Computed values

S4Se2Sn3 [Cm, monoclinic], -2.25% biaxial strain parallel to (001) by LDA (remark: doubtful) → electron effective mass 0.31 m_e
ordered RbIn0.5Ga0.5Se2 [I-42m, tetragonal] by GGA-PBEsol (remark: without LO-TO splitting) → highest zone-center phonon 248 cm-1
Rb2MnF6 [Fm-3m] by HSEsol → largest spin moment on one atom 2.894 μB
In3LuMgTl3 [P-4m2, tetragonal] by r²SCAN → density of states within about 0.2 eV of the Fermi level 0.476 states/eV per atom
BGeTe, 2D slab by MS2 (remark: doubtful: so small a gap may close between the k-points) → computed band gap 0.1 eV
Bi2S3, sheet by r2SCAN+D3(BJ) → electron affinity 4.3 eV
CHf4N4Zr [R3m, rhombohedral] by PET-OMat-S (machine-learned potential) → bulk modulus 240 GPa
O5Ta2 [Pmmn, orthorhombic], uniaxial strain ε = +2.25% along [010] by GGA-PBEsol → longest distance from Ta to its first shell of neighbours 2.245 Å, mean transverse strain -0.647 %
AgLiO [P-42m, tetragonal] by GGA-PBE → volume 15 Å³/atom
L12 Ni3Mn [Pm-3m] by MACE-MPA-0 (machine-learned potential) → volume 11 Å³/atom [observed: volume = 11.60 Å³/atom (diffraction)]
ordered Sn0.25Ge0.25Si0.5O2 [C2, monoclinic], (001) in-plane biaxial strain of +3%, no out-of-plane cell relaxation by GGA-PBE → energy relative to the unstrained cell 3.774 meV/atom, mean in-plane stress, positive in tension 1.211 GPa
ordered Ge0.25Si0.75O2 [P3, trigonal] by mBJ → computed smallest direct gap 7.653 eV
NZr [P6_3/mmc, hexagonal], +0.8% biaxial strain parallel to (0001) by GGA-PBEsol → density of states within about 0.2 eV of the Fermi level 0.259 states/eV per atom, energy relative to the unstrained cell 2.604 meV/atom, mean in-plane stress, positive in tension 4.691 GPa
4H-Ge [P6_3/mmc, hexagonal], +4.5% biaxial strain parallel to (0001) by GGA-PBEsol → strain normal to the (0001) plane -1.456 %
ordered AgAsS1.5Te1.5 [Cm, monoclinic] by MACE-MPA-0 (machine-learned potential) → formation energy 0.0 eV/atom
O6Pb2SnTi [Fm-3m, cubic] by revPBE (remark: doubtful: it includes the strain energy of another functional's geometry) → formation energy -1.6 eV/atom
BaAl2HfO6 [P4/mmm], on the lattice of SrAl2HfO6 by HSE06@PBE → computed smallest direct gap 4.448 eV
CdSb2Sn [P3m1, trigonal], uniaxial strain ε = +1% along [0001] by SevenNet-0 (machine-learned potential) → energy relative to the unstrained cell 0.344 meV/atom, uniaxial stress, positive in tension 0.306 GPa
NiAs-type BaO [P6_3/mmc, hexagonal] by r²SCAN → computed band gap 2.9 eV [observed: BaO (rocksalt, Fm-3m): band gap = 4.0 eV]
AgBiCuNi [F-43m, cubic] by GGA-PBEsol → computed band gap 0.0 eV
Al3As2P [Imm2, orthorhombic], uniaxial strain ε = +2% along [100] by PET-OMat-S (machine-learned potential) → energy relative to the unstrained cell 3.080 meV/atom, uniaxial stress, positive in tension 2.139 GPa
CdPbSe2 [P3m1], on the lattice of CdHgSe2 by PET-OMat-S (machine-learned potential) (remark: without LO-TO splitting) → highest zone-center phonon 197 cm-1
Pb3Y [Pm-3m, cubic] by PET-MAD-S 1.6 (machine-learned potential) → volume 29 Å³/atom [observed: volume = 28.05 Å³/atom (diffraction)]
hexagonal close-packed Re by PET-OMat-S (machine-learned potential) → bulk modulus 331 GPa [observed: bulk modulus = 360 GPa (hcp)]
beta-O5V2 by PBE+D3(BJ) → volume 12 Å³/atom [observed: O5V2 (Pmmn): volume = 12.91 Å³/atom (diffraction)]
LaMnSi2 [Cmcm] by GGA-PBEsol → magnetic moment 0.5 μB/atom [observed: net moment = 0.45 μB/atom (extrapolated to infinite field, at 4.2 K, by magnetic measurements, on a polycrystal)]
C4Sn [R3m, rhombohedral] by PET-OMat-S (machine-learned potential) → shear modulus (Hill average) 63.60 GPa, Young's modulus (Hill average) 172.5 GPa, elastic constant C11 386.3 GPa, elastic constant C12 82.59 GPa, elastic constant C13 144.8 GPa, elastic constant C33 287.2 GPa
NSc [Fm-3m, cubic], at the lattice parameters of NbN by GGA-PBEsol → density of states within about 0.2 eV of the Fermi level 0.037 states/eV per atom, shear modulus (Hill average) 193.8 GPa, Young's modulus (Hill average) 471.0 GPa, elastic constant C11 571.3 GPa, elastic constant C12 128.2 GPa, elastic constant C44 177.1 GPa
Al6Cu2Ru [I4/mmm, tetragonal], under 3 GPa by vdW-DF-cx → density of states within about 0.2 eV of the Fermi level 0.426 states/eV per atom
Cd3SSe2 [R3, rhombohedral], +2% biaxial strain parallel to (0001) by r²SCAN → electron effective mass 0.11 m_e
Ba3O9Ti2Zr [P4/mmm, tetragonal], +1% biaxial strain parallel to (001) by GGA-PBEsol → energy relative to the unstrained cell 2.614 meV/atom, mean in-plane stress, positive in tension 3.369 GPa
nickeline (NiAs) [P63/mmc], -3% biaxial strain in the (0001) plane, other dimensions held by GGA-PBE → density of states within about 0.2 eV of the Fermi level 0.509 states/eV per atom, energy relative to the unstrained cell 26.57 meV/atom, mean in-plane stress, positive in tension -10.76 GPa